According to r2SCAN+rVV10, C$_{15}$H$_{15}$N$_3$O$_5$Zn (P$\bar{1}$) has a valence-band separation E$_{v1}$ − E$_{v2}$ of 0.00 eV.
At the r²SCAN level, Y$_2$HfInN (P4/mmm) shows a ρ × λ (worst axis) of 20.6 ×10⁻¹⁶ Ω m² and a spin polarisation of the current of -13 %.
At the r²SCAN level, Mg$_2$Pd$_3$Ag (P4/mmm) shows an imaginary part of the interband dielectric function at 0.5 eV of 26, an imaginary part of the interband dielectric function at 0.75 eV of 24, an imaginary part of the interband dielectric function at 1 eV of 17, an imaginary part of the interband dielectric function at 1.25 eV of 13, an imaginary part of the interband dielectric function at 1.5 eV of 16 and an imaginary part of the interband dielectric function at 2 eV of 11.
At the r²SCAN level, BaNiIrZn (R3m) shows an unscreened plasma frequency of 3.36 eV, a root-mean-square Fermi velocity of 3.78 ×10⁵ m/s, a product of electrical resistivity ρ and carrier mean free path λ of 18.8 ×10⁻¹⁶ Ω m², a lowest Drude plasma frequency of 2.08 eV, a maximum Drude plasma frequency of 3.85 eV and a ρλ along the most favorable axis of 14.1 ×10⁻¹⁶ Ω m².
According to r2SCAN+U, Mn$_2$V$_3$O$_8$ (C2/m) has a Curie–Weiss temperature of 42 K.
According to r²SCAN, NiCu3Au2 (Cmmm) has a colour parameter L* of 85, a color coordinate a* of 1, a b* (CIELAB color) of 7 and a CIE 1976 a,b chroma of 7.
According to r2SCAN+U, PdF2-type NiF$_2$ (Pa$\bar{3}$) has a separation of the two highest valence bands in the VBM spin channel of 0.13 eV.
According to r2SCAN+U, K$_3$Mo(PO$_4$)$_2$ (P$\bar{3}$m1) has a n(O 2p) per atom summed over filled states of 5.1 and an occupied O 2p band center relative to the valence band maximum of -3.79 eV.
According to r²SCAN, Pd$_2$Pt$_3$Sb$_2$ (C2/m) has a volume-normalised absorption cross-section of a small spherical particle in water over 400–700 nm of 18 μm²/μm³ and a volume-normalised absorption cross-section of a small spherical particle in water over 700–1350 nm of 4.6 μm²/μm³.
At the r2SCAN+rVV10 shifted to the HSE06 gap level, BSF (Amm2) shows a refractive index n$_a$ at 589 nm of 2.31, a n$_b$(589 nm) of 1.60 and a n (E ∥ c, λ = 589 nm) of 1.76.
At the r²SCAN level, Ba$_4$HfNb$_9$O$_{18}$ (P4/mmm) shows a shortest Nb–O distance of 1.97 Å, a shortest Hf–O distance of 2.08 Å and a shortest Ba–O distance of 2.86 Å.
Experiment gives ScPt3 (Pm-3m) a volume of 15.50 Å³/atom (diffraction). According to r²SCAN, ScPt$_3$ (P6$_3$/mmc) has an average volume per atom of 15.8 Å3/atom.